First-principles data

A neutral H interstitial in LaInF6 (Fm-3m) (32-atom cell) was studied in r2SCAN meta-GGA, where its calculated largest gap near E$_F$ equals 4.687 eV and its calculated energy gap between occupied and unoccupied states equals 4.687 eV.
Al4Sb3P (P-43m) was studied in WC, where its calculated largest gap near E$_F$ equals 0.796 eV and its calculated energy gap between occupied and unoccupied states equals 0.796 eV.
Within DFT (PBEsol), Cs$_2$RbInI$_4$ (P2/m) is found to have a calculated largest gap near E$_F$ of 2.752 eV and a calculated energy gap between occupied and unoccupied states of 2.752 eV.
Within r2SCAN meta-GGA, the point defect Va$_{\mathrm{Ge}}^{0}$ (site 2 of 2) in ScGe$_2$TaO$_8$ (I$\bar{4}$) (24-atom supercell) (remark: doubtful) is found to have a calculated largest gap near E$_F$ of 2.271 eV.
Within HSE06 hybrid DFT, the point defect Va$_{\mathrm{O}}^{0}$ (site 1 of 2) in Cd$_2$OS (Cm) (32-atom supercell) is found to have a calculated largest gap near E$_F$ of 1.789 eV and a calculated energy gap between occupied and unoccupied states of 1.789 eV.
Within HSE06 hybrid DFT, CdHg$_2$Zn$_3$Se$_6$ (Pmm2) is found to have a calculated largest gap near E$_F$ of 1.135 eV and a calculated energy gap between occupied and unoccupied states of 1.135 eV.
mcbirneyite (copper(II) orthovanadate) was studied in r2SCAN+D3(BJ), where its calculated largest gap near E$_F$ equals 0.740 eV and its calculated energy gap between occupied and unoccupied states equals 0.740 eV. When it is measured, the band gap is 2.18 eV (powder, diffuse reflectance).
Y$_2$Sc$_2$GaN$_5$ (R3m) was studied in r2SCAN meta-GGA, where its calculated largest gap near E$_F$ equals 0.765 eV and its calculated energy gap between occupied and unoccupied states equals 0.765 eV.
wurtzite magnesium telluride was studied in DFT (PBEsol), where its calculated largest gap near E$_F$ equals 2.389 eV and its calculated energy gap between occupied and unoccupied states equals 2.389 eV. As measured, MgTe (P63mc) has a band gap of 3.49 eV (β, wurtzite, direct).
Within HSE06+D3, the point defect Se$_{\mathrm{S}}$ in CdI2-type silicon disulfide (P$\bar{3}$m1) (with 3.12% selenium) is found to have a calculated largest gap near E$_F$ of 2.139 eV and a calculated energy gap between occupied and unoccupied states of 2.139 eV.
The point defect Sb$_{\mathrm{Zn}}$ (site 2 of 2) in 4H-zinc sulfide (with 6.25% antimony) was studied in DFT-LDA, where its calculated largest gap near E$_F$ equals 1.218 eV and its calculated energy gap between occupied and unoccupied states equals 0.000 eV. Experiment gives undoped ZnS (4H, P63mc) a band gap of 3.85 eV.
Ge substituting for Cd in stannite Cu2CdSnS4 (I-42m) (1 in 4) was studied in PBE0, where its calculated largest gap near E$_F$ equals 1.435 eV and its calculated energy gap between occupied and unoccupied states equals 1.435 eV. Experiment gives undoped Cu2CdSnS4 (tetragonal, I-42m) a band gap of 1.39 eV.
Ga$_7$Te$_{10}$ (R32) was studied in r2SCAN meta-GGA, where its calculated largest gap near E$_F$ equals 1.159 eV and its calculated energy gap between occupied and unoccupied states equals 1.159 eV.
The point defect As$_{\mathrm{S}}$ (next to 3 Cd) in PbCd$_3$S$_4$ (Pm) (1 of 16 replaced) was studied in DFT (PBEsol), where its calculated largest gap near E$_F$ equals 0.490 eV and its calculated energy gap between occupied and unoccupied states equals 0.025 eV.
Within r2SCAN meta-GGA, the point defect Sb$_{\mathrm{Sn}}$ (next to 1 Ge and 3 Si) in SnGe$_3$Si$_3$ (R3m) (with 16.7% antimony) is found to have a calculated largest gap near E$_F$ of 0.284 eV and a calculated energy gap between occupied and unoccupied states of 0.000 eV.
The point defect Mg$_{\mathrm{Cd}}$ (site 5 of 5) in Cd$_5$Zn$_2$Se$_3$Te$_4$ (P1) (1 of 10 replaced) was studied in HISS, where its calculated largest gap near E$_F$ equals 1.924 eV and its calculated energy gap between occupied and unoccupied states equals 1.924 eV.
Within HSE06 hybrid DFT, SbTeSe (C2/m) is found to have a calculated largest gap near E$_F$ of 0.584 eV and a calculated energy gap between occupied and unoccupied states of 0.584 eV.
Within r2SCAN meta-GGA, the point defect Va$_{\mathrm{Ga}}^{0}$ (site 3 of 3) in Ga$_3$BAs$_4$ (P1) (32-atom supercell) is found to have a calculated largest gap near E$_F$ of 0.464 eV and a calculated energy gap between occupied and unoccupied states of 0.000 eV.
Within HSE06 hybrid DFT, the point defect Zn$_{\mathrm{Cd}}$ in Ca$_2$CdBi$_2$ (Cmc2$_1$) (1 of 6 replaced) is found to have a calculated largest gap near E$_F$ of 0.526 eV and a calculated energy gap between occupied and unoccupied states of 0.526 eV.
Ge4STe3 (Cm) was studied in HISS+SOC, where its calculated largest gap near E$_F$ equals 0.428 eV and its calculated energy gap between occupied and unoccupied states equals 0.428 eV.
Ag substituting for Cu in ScCuHfSe4 (Imma) (1 in 4) was studied in HSE06 hybrid DFT, where its calculated largest gap near E$_F$ equals 0.743 eV and its calculated energy gap between occupied and unoccupied states equals 0.743 eV.
P substituting for O (site 2 of 3) in CsLi2H3O3 (P21/m) (4.17% P) was studied in HSE06 hybrid DFT, where its calculated largest gap near E$_F$ equals 2.094 eV, its calculated energy gap between occupied and unoccupied states equals 1.815 eV, its cell spin magnetic moment equals 1 μ_B and its maximum spin magnetic moment on a single atom equals 0.114 μ_B.
The point defect Cl$_{\mathrm{S}}$ in a sheet of HfZr$_2$S$_3$Se$_3$ (1 of 12 replaced) was studied in HSE06 hybrid DFT, where its calculated largest gap near E$_F$ equals 1.433 eV and its calculated energy gap between occupied and unoccupied states equals 0.000 eV.
The point defect Sb$_{\mathrm{Se}}$ (site 2 of 3) in CdZn$_5$Se$_3$Te$_3$ (Cm) (1 of 9 replaced) was studied in r2SCAN meta-GGA, where its calculated largest gap near E$_F$ equals 0.991 eV and its calculated energy gap between occupied and unoccupied states equals 0.000 eV.